hexagonal Fe$_3$GaSi$_2$ (P6/mmm), +1.6% biaxial strain in the (0001) plane by GGA-PBEsol => average DOS within approximately ±0.4 eV of the Fermi level 0.567 states/eV per atom, highest Γ-point phonon frequency of the simulation cell 467.1 cm^-1, largest local spin magnetic moment μ$_{spin}$ 1.502 μB, elastic strain energy 8.416 meV atom⁻¹, ⟨σ$_∥$⟩ (tension positive) 6.108 GPa
zinc blende magnesium selenide (F$\bar{4}$3m) by HSE => calculated band gap E$_g$ 3.7 eV [measured: band gap = 4.05 eV (zinc blende, 300 K)]
orthorhombic Cs$_2$CaS$_2$ (Ibam), on the lattice of Cs2CaSe2 by GGA-PBEsol (remark: without LO-TO splitting) => highest-frequency Γ mode without LO–TO splitting 281 cm^-1
orthorhombic Sr$_2$OI$_2$ (Ibam), +2% biaxial strain in the (100) plane by SCAN+rVV10 => volume 32 Å³/atom [measured: unstrained Sr2OI2 (Ibam): volume = 31.09 Å³/atom (173 K, diffraction)]
MgPt5 (Cmmm), -0.75% uniaxial strain along [100] by r²SCAN => lattice parameter a 3.910 Å, unit cell dimension b 11.92 Å, c-axis lattice parameter 3.906 Å, crystallographic density D$_x$ 18.24 g/cc, mean distance to the closest neighbouring atom 2.744 Å, smallest first-neighbour distance of platinum 2.739 Å
monoclinic PtZn$_5$ (P2/m) by PET-OMAD-S (machine-learned potential) => highest Γ-point phonon frequency of the simulation cell 220.6 cm^-1
SrIn2O4 (Pnma), +1.6% biaxial strain in the (001) plane, other dimensions held by PBE0 => calculated min. direct gap 4.034 eV [measured: unstrained SrIn2O4 (tunnel structure, Pnma): band gap = 3.6 eV]
V3IrRh2 (C2/m) by HSE (remark: without LO-TO splitting) => highest-frequency Γ mode without LO–TO splitting 261 cm^-1
cubic Co$_7$Au (Fm$\bar{3}$m) by EAM (force field) => longitudinal wave speed c$_L$ in a polycrystal 4.801 km s⁻¹, transverse elastic wave velocity in the polycrystal 2.255 km s⁻¹, elastic-constant Debye temperature T$_D$ 330.7 K
monoclinic Tl$_2$Ga$_2$S$_2$TeSe (Pm) by r²SCAN (remark: doubtful: it relaxed to a cell whose proportions differ from the given one's by over 8%) => average electron effective mass 0.36 m₀
tetragonal Y$_4$TiAl$_5$ (P4/mmm) by r²SCAN => ΔE$_f$ -0.4 eV/atom
rhombohedral SrCaTe$_2$ (R3m) by LDA (remark: doubtful: it includes the strain energy of another functional's geometry) => total-energy difference E − E_P4/mmm 50.83 meV atom⁻¹
tetragonal Fe$_3$CoMn$_2$ (P4/mmm), at 5 GPa by GGA-PBEsol (remark: doubtful) => spin polarisation of the electronic states near the Fermi level -12.28 %, largest local spin magnetic moment μ$_{spin}$ 1.488 μB
monoclinic ScInSe$_3$ (P2$_1$/m) by r²SCAN => lattice parameter a 6.880 Å, unit cell dimension b 4.022 Å, c-axis lattice parameter 10.62 Å, crystallographic density D$_x$ 4.705 g/cc, mean distance to the closest neighbouring atom 2.586 Å, angle β between the conventional lattice vectors a and c 107.6 °
Sc2CuAgSn2S6 (Cm) by GGA-PBEsol (remark: doubtful: the cell and its end members may not have kept one structure) => alloy formation enthalpy from the Cmc21 parent compounds ScCuSnS$_3$ and ScAgSnS$_3$ 16.86 meV atom⁻¹
monoclinic Cs$_2$Cd$_2$BrCl$_5$ (Cm) by PET-MAD-S 1.6 (machine-learned potential) => ΔE$_f$ -1.7 eV/atom
monoclinic Hg$_5$S$_2$SeTe$_2$ (C2/m) by GGA-PBEsol => ΔE$_f$ -0.1 eV/atom
rhombohedral SnAs$_2$Te$_4$ (R$\bar{3}$m) by rVV10 => G$_H$ 23.86 GPa, modulus of elasticity (Hill average) 59.54 GPa, elastic tensor component C$_{11}$ 80.71 GPa, elastic tensor component C$_{12}$ 21.88 GPa, elastic tensor component C$_{13}$ 27.90 GPa, elastic tensor component C$_{33}$ 46.62 GPa
trigonal BaPtWO$_6$ (P312) by LDA => ε(0) 14
hexagonal Ti$_5$Nb (P6/mmm) by LDA => volume 16 Å³/atom
rhombohedral Sb$_2$Se$_2$Te (R$\bar{3}$m), -3% uniaxial strain along [11-20] by HSE06+D3(BJ) (remark: doubtful: the k-points may have missed a band edge, or a crossing of bands) => calculated band gap E$_g$ 0.4 eV
rhombohedral Pb$_2$Hg$_2$Zn$_3$Te$_7$ (R3m) by PBEsol0+SOC => calculated min. direct gap 1.591 eV
orthorhombic MgSiAsP (I2$_1$2$_1$2$_1$) by GGA-PBEsol (remark: doubtful) => ε(0) 12
rhombohedral Sc$_2$Se$_3$ (scandium(III) selenide) (R$\bar{3}$c) by PET-MAD-S 1.6 (machine-learned potential) => elastic tensor component C$_{44}$ 40.38 GPa, Poisson's ratio (Voigt–Reuss–Hill average) 0.289, longitudinal wave speed c$_L$ in a polycrystal 5.094 km s⁻¹, transverse elastic wave velocity in the polycrystal 2.774 km s⁻¹, elastic-constant Debye temperature T$_D$ 317.7 K